{"formula": "LiSnS2(10-10) surface", "sg": "R-3m", "case": "8.7-Å-thick slab", "xc": "PET-MAD-S 1.6 (machine-learned potential)", "surface energy [J/m²]": 0.28}
{"formula": "wolframite-type MgMoO4", "sg": "P2/c", "xc": "PET-OMat-S (machine-learned potential)", "shear modulus (Hill average) [GPa]": 42.95, "Young's modulus (Hill average) [GPa]": 115.7, "Poisson's ratio (Hill average)": 0.347}
{"formula": "MgRh4Se8(001) surface", "sg": "F-43m", "case": "5.2-Å-thick slab", "xc": "LDA", "work function [eV]": 5.15}
{"formula": "LaYbSe3", "sg": "Cmcm", "xc": "SOGGA", "volume [Å³ per atom]": 25.5, "measured": "volume 26.41 Å³/atom (diffraction)"}
{"formula": "La2Ni4AuSb3", "sg": "P-4m2", "xc": "PBEsol+DMFT", "calculated band gap [eV]": 0.00}
{"formula": "Sb2S3", "sg": "P21/m", "case": "sheet, 2-layer-thick film", "xc": "r²SCAN+D3(BJ)", "ionization potential [eV]": 5.23}
{"formula": "ScTiO", "sg": "P4/nmm", "xc": "SevenNet-l3i5 (machine-learned potential)", "remark": "doubtful: it relaxed to a cell whose proportions differ from the given one's by over 8%", "shear modulus (Hill average) [GPa]": 38.29, "Young's modulus (Hill average) [GPa]": 105.5, "elastic constant C11 [GPa]": 190.0, "elastic constant C12 [GPa]": 118.6, "elastic constant C13 [GPa]": 129.3, "elastic constant C33 [GPa]": 163.9}
{"formula": "PdSi3P2", "sg": "P1", "case": "In dopant on a Si site (site 6 of 6), sublattice concentration 1/18", "xc": "SCAN", "remark": "doubtful: it includes the strain energy of another functional's geometry", "substitution energy [eV]": 1.15}
{"formula": "Mg2Zn5STe6", "sg": "R3m", "case": "neutral S-on-Te antisite (site 1 of 6), 42-atom simulation cell, with respect to the elemental phases", "xc": "HSE06", "remark": "doubtful: the cells may differ in a second way, such as a distortion that only some of them made, so their differences needn't come from the stated change", "formation energy [eV]": -1.13}
{"formula": "NbIrPb", "sg": "F-43m", "xc": "r2SCAN", "bulk modulus [GPa]": 172}
{"formula": "ordered Hf0.25Ti0.75Ge", "sg": "Pmmm", "case": "neutral Ti vacancy defect (next to 8 Ge and 4 Ti), 32-atom simulation cell, with respect to the elemental phases", "xc": "PET-MAD-S 1.6 (machine-learned potential)", "formation energy [eV]": 1.79}
{"formula": "Nb3Se2", "sg": "I4/mmm", "case": "sheet, 3-layer-thick film", "xc": "HSE06+D3(BJ)", "calculated band gap [eV]": 0.00}
{"formula": "InGa3Se4Te2", "sg": "Cm", "xc": "HSE06", "calculated widest gap near the Fermi level [eV]": 1.448, "calculated gap between filled and empty levels [eV]": 1.448}
{"formula": "ZrPdIn5", "sg": "P4/mmm", "case": "neutral In interstitial, 28-site supercell", "xc": "r2SCAN", "density of states within about 0.4 eV of the Fermi level [states/eV per atom]": 0.468}
{"formula": "KCd2F5", "sg": "Immm", "case": "S dopant on a F site (3-fold site), sublattice concentration 1/20", "xc": "r²SCAN+D4", "net spin moment of the cell [μB]": 1, "largest spin moment on one atom [μB]": 0.606}
{"formula": "Ti8ZnSb2", "sg": "C2/m", "xc": "r2SCAN", "volume [Å³ per atom]": 17.6}
{"formula": "Mn2FeGe", "sg": "F-43m", "xc": "PET-OMat-S (machine-learned potential)", "formation energy [eV per atom]": -0.15}
{"formula": "In3BiSe", "sg": "P21/m", "xc": "HSE06", "calculated band gap [eV]": 0.00}
{"formula": "zincblende InP(110) surface", "case": "10.4-Å-thick slab", "xc": "GW (G0W0@PBEsol)", "calculated band gap [eV]": 1.79, "measured": "bulk InP (sphalerite, F-43m): band gap 1.3 eV"}
{"formula": "CaIrO3", "sg": "Cmcm", "xc": "r²SCAN+SOC", "net magnetic moment [μB per atom]": 0.16, "measured": "saturation moment per atom 0.008 μB (polycrystal, 5 K, SQUID magnetometry)"}
{"formula": "SrPt2Cd4", "sg": "P42/mnm", "case": "Ir dopant on a Pt site, sublattice concentration 1/8", "xc": "r2SCAN", "remark": "doubtful: the k-mesh, or the interpolation on it, may be too coarse", "lattice constant a [Å]": 8.330, "lattice constant c [Å]": 4.424}
{"formula": "ScRu2P2", "sg": "I4/mmm", "case": "neutral Ar interstitial, 25-atom cell", "xc": "PBEsol", "density of states within about 0.4 eV of the Fermi level [states/eV per atom]": 0.391}
{"formula": "Zr2TaMoC4", "sg": "P2/m", "xc": "PBEsol", "density of states within about 0.4 eV of the Fermi level [states/eV per atom]": 0.326}
{"formula": "CrPS3Te", "case": "Zn dopant on a Cr site in a sheet, sublattice concentration 1/6", "xc": "HSE06", "ionization potential [eV]": 6.51}
{"formula": "LiAlH4(001) surface", "sg": "I41/a", "case": "7.8-Å-thick slab", "xc": "HSE06", "electron affinity [eV]": 1.84}
{"formula": "TiCo3Al2(110) surface", "sg": "P4/mmm", "case": "8.2-Å-thick slab", "xc": "MACE-MPA-0 (machine-learned potential)", "surface energy [J/m²]": 1.88}
{"formula": "TaRh2(001) surface", "sg": "Cmcm", "case": "7.8-Å-thick slab", "xc": "LDA", "remark": "doubtful: it includes the strain energy of another functional's geometry", "surface energy [J/m²]": 3.14}
{"formula": "NiTi(010) surface", "sg": "Pnma", "case": "4.1-Å-thick slab", "xc": "HSE06", "remark": "doubtful: it includes the strain energy of another functional's geometry", "surface energy [J/m²]": 2.23}
{"formula": "δ′-NbN", "sg": "P63/mmc", "xc": "PET-MAD-S 1.6 (machine-learned potential)", "volume [Å³ per atom]": 10.9, "measured": "volume 10.55 Å³/atom (diffraction)"}
{"formula": "Ba2RuAlO6", "sg": "Fm-3m", "xc": "r²SCAN+D3(BJ)", "remark": "not the ground state", "net magnetic moment [μB per atom]": 0.30}
{"formula": "W3B", "sg": "Cmcm", "case": "neutral B vacancy, 24-atom cell", "xc": "r2SCAN", "mean outward shift of the defect site's first shell of neighbours [Å]": -0.012, "largest shift of a host atom [Å]": 0.054}
{"formula": "CuIrS2", "sg": "P21/m", "case": "(110) surface, 12.2 Å film", "xc": "vdW-DF2", "calculated band gap [eV]": 0.75}